AgFe [R-3m, No. 166]
functional: DFT-PBE
net magnetic moment μ: 1.42 μ_B/atom

SnHfSi2O8 [Immm, No. 71]
functional: HSE06@PBE
computed E_g^dir: 4.130 eV

CuCo2Ru [Cm, No. 8], (100) plane strained biaxially by +3%, remaining dimensions unchanged
functional: DFT-PBEsol
DOS near E_F (about ±0.2 eV): 1.309 states/eV per atom
Fermi-surface average of v_F: 2.187 10⁵ m/s
spin polarisation in the vicinity of the Fermi level: -34.43 %
largest local spin magnetic moment μ_spin: 1.735 μB

cubic perovskite PbSnO3 [Pm-3m]
functional: revPBE
computed energy band gap: 0.98 eV
lab value: PbSnO3 (Fd-3m): band gap 2.8 eV (powder, UV-vis diffuse reflectance)

ZrSiC2 [P6_3mc, No. 186]
functional: DFT-PBEsol
computed energy band gap: 0.68 eV

TlGaSSe, sheet
functional: DFT-PBEsol
remark: doubtful
electron affinity: 5.26 eV

MoZrN2 [P-6m2, No. 187], uniaxial strain ε = +1% along [1-100]
functional: SCAN
DOS near E_F (about ±0.2 eV): 0.458 states/eV per atom
Fermi-surface average of v_F: 2.674 10⁵ m/s

VWO4 [Cmmm, No. 65], uniaxial strain ε = +1.2% along [100]
functional: WC
net magnetic moment μ: 0.30 μ_B/atom